Computed values

| Crystal | Space group | System | Method | Remark | Result | expt. |
|---|---|---|---|---|---|---|
| Au3TaSe4 | P-43m | - | CAM-B3LYP | - | calculated largest eigenvalue gap in the neighborhood of the Fermi level 3.680 eV; calculated gap between the highest occupied and lowest unoccupied levels 3.680 eV | - |
| scheelite-type ScVO4 | I41/a | As substituting for vanadium (As_V), 1 in 8 | PBEsol | - | calculated largest eigenvalue gap in the neighborhood of the Fermi level 2.389 eV; calculated gap between the highest occupied and lowest unoccupied levels 2.389 eV | undoped ScVO4 (I41/amd): optical gap 3.49 eV (77 K, lowest band of the luminescence excitation spectrum) |
| In7GaSe8 | - | sheet | HISS | - | calculated largest eigenvalue gap in the neighborhood of the Fermi level 2.626 eV; calculated gap between the highest occupied and lowest unoccupied levels 2.626 eV | - |
| RaCd2P2 | P-3m1 | - | HSE06 | - | calculated largest eigenvalue gap in the neighborhood of the Fermi level 1.218 eV; calculated gap between the highest occupied and lowest unoccupied levels 1.218 eV | - |
| Li4Ca2MgSi2N6 | C2/m | As substituting for N (7-fold site), 16.7% As | HSE06 | - | calculated largest eigenvalue gap in the neighborhood of the Fermi level 3.278 eV; calculated gap between the highest occupied and lowest unoccupied levels 3.278 eV | - |
| Ag3CuIn4Te8 | P-4 | - | PBE0-1/3 | - | calculated largest eigenvalue gap in the neighborhood of the Fermi level 2.053 eV; calculated gap between the highest occupied and lowest unoccupied levels 2.053 eV | - |
| Ca3SiO | Imma | S substituting for O (SO), 25% S | HSE06 | - | calculated largest eigenvalue gap in the neighborhood of the Fermi level 1.093 eV; calculated gap between the highest occupied and lowest unoccupied levels 1.093 eV | undoped Ca3SiO (Imma): band gap 0.87 eV (powder, diffuse reflectance) |
| Cr2Se2ClI | Pmm2 | - | HSE06 | - | calculated largest eigenvalue gap in the neighborhood of the Fermi level 0.951 eV; calculated gap between the highest occupied and lowest unoccupied levels 0.951 eV; largest atomic spin magnetic moment 3.099 μ_B | - |
| Li4Mg2SiGe | Cmm2 | - | r2SCAN | - | calculated largest eigenvalue gap in the neighborhood of the Fermi level 0.251 eV; calculated gap between the highest occupied and lowest unoccupied levels 0.251 eV | - |
| rhombohedral LaAlO3 | - | P substituting for Al (PAl), 12.5% P | DD-RSH-CAM+SOC | - | calculated largest eigenvalue gap in the neighborhood of the Fermi level 4.122 eV; calculated gap between the highest occupied and lowest unoccupied levels 4.122 eV | undoped LaAlO3 (perovskite, R-3c): band gap 5.6 eV |
| In2Ga3N5 | I-4m2 | neutral Cu interstitial, 50-atom cell | r2SCAN+D3(BJ) | - | calculated largest eigenvalue gap in the neighborhood of the Fermi level 0.506 eV; calculated gap between the highest occupied and lowest unoccupied levels 0.000 eV | In2Ga3N5 (alloy, P63mc): band gap 2.05 eV (film, optical transmission) |
| CsSrBi | P4/nmm | In substituting for Sr (InSr), 1 in 8 | RS-DDH | doubtful | calculated largest eigenvalue gap in the neighborhood of the Fermi level 0.406 eV; total spin moment per cell 1 μ_B | - |
| CoC6N6H8O2 | C2/m | neutral N vacancy (VN) (next to 1 C), 46-atom cell | HSE06 | - | calculated largest eigenvalue gap in the neighborhood of the Fermi level 3.556 eV; calculated gap between the highest occupied and lowest unoccupied levels 3.556 eV; total spin moment per cell 5 μ_B; largest atomic spin magnetic moment 2.736 μ_B | - |
| LiLa2FeO6 | R-3 | Hf substituting for La (HfLa), 1 in 8 | M05-2X | not the ground state; doubtful | calculated largest eigenvalue gap in the neighborhood of the Fermi level 4.310 eV | - |
| rutile GeO2 | P42/mnm | Au substituting for Ge (AuGe), 1 in 16 | HSE06 | - | calculated largest eigenvalue gap in the neighborhood of the Fermi level 2.067 eV; calculated gap between the highest occupied and lowest unoccupied levels 2.067 eV; total spin moment per cell 1 μ_B; largest atomic spin magnetic moment 0.458 μ_B | undoped GeO2 (rutile, P42/mnm): optical gap 5.35 eV (direct-allowed transition) |
| Rb2PdO2 | Cmc21 | Ba substituting for Rb (4-fold site), 1 in 12 | DD-RSH-CAM | doubtful | calculated largest eigenvalue gap in the neighborhood of the Fermi level 1.964 eV; calculated gap between the highest occupied and lowest unoccupied levels 1.964 eV | - |